Computed values

[BEEF-vdW] ordered PtS1.5Te0.5 [#156], -1.5% biaxial strain in the (0001) plane (remark: doubtful: it relaxed to a cell whose proportions differ from the given one's by over 8%): strain energy = 4.528 meV atom⁻¹, direction-averaged in-plane stress σ_ip (positive for tension) = -2.136 GPa
[HSE06+D3(BJ)] SbP3O4F4 [P1], on the lattice of SbAs3O4F4 (remark: without LO-TO splitting): highest-frequency Γ mode without LO–TO splitting = 965 cm^-1
[HSE12] AlCu3 [#139] (remark: without LO-TO splitting): highest-frequency Γ mode without LO–TO splitting = 277 cm^-1
[OFR2] CuGa3As2Se2 [P-4m2], at 4.5 GPa: calculated direct gap E_g,dir = 0.402 eV
[r²SCAN] WC-type MoN: volume = 10.1 A^3/atom; vs observed: MoN (P63mc): volume 10.01 Å³/atom (diffraction)
[MGGAC] ordered In0.5Ga0.5S0.25Se0.75 [#6]: calculated energy band gap = 1.69 eV
[r²SCAN] BaSrCd2F8 [Cm]: ρ_calc = 5.055 g/cm^3, mean distance to the closest neighbouring atom = 2.255 Å, length of lattice vector a = 16.03 Å, cell length b = 4.328 Å, lattice parameter c = 5.698 Å, angle β between the conventional lattice vectors a and c = 90.78 degrees
[r²SCAN] PdPtB2 [I-4m2], at 4.5 GPa: calculated energy band gap = 0.00 eV